| Formula | Symmetry | experimental value | Method | Cell volume per atom [Å3/atom] |
|---|---|---|---|---|
| AgAuSe | C2/m, monoclinic | - | r²SCAN | 22.1 |
| Lu2Ni2O7 | Imma | - | r²SCAN+U | 10.3 |
| As2Te2S | R-3m, rhombohedral | - | optB86b-vdW | 25.5 |
| LaAl2N3 | Cmc21, orthorhombic | - | HSE | 13.1 |
| Al2Cr2Te5 | P63/mmc, hexagonal | - | r²SCAN+rVV10 | 28.5 |
| AgCu2AsS4 | I-4, tetragonal | - | HSE | 19.9 |
| Ti15S16 | Cm | - | r²SCAN | 15.4 |
| Cs8Mg32Sb3As21 | P4mm, tetragonal | - | r²SCAN | 27.8 |
| InAlCl4 | Pnma, orthorhombic | volume = 29.78 Å³/atom (298 K, diffraction) | HSEsol | 29.2 |
| Cs6In5AlF18 | P-3m1, trigonal | - | r²SCAN+rVV10 | 19.4 |
| TiMo2Au | P42/mmc, tetragonal | - | r²SCAN | 16.0 |
| 33R-SiC | - | SiC (P3m1): volume = 10.35 Å³/atom (diffraction) | HSE | 10.3 |
| Tl4BeAl4Si2S13 | I-4c2, tetragonal | - | r²SCAN | 26.2 |
| Zn(OH)F | Pnma, orthorhombic | volume = 9.38 Å³/atom (diffraction) | r²SCAN+rVV10 | 9.2 |
| Na3Ga(PO4)2 | P-1 | volume = 12.20 Å³/atom (293 K, diffraction) | r²SCAN | 12.1 |
| SrCaAlTaO6 | F-43m, cubic | - | r²SCAN | 11.5 |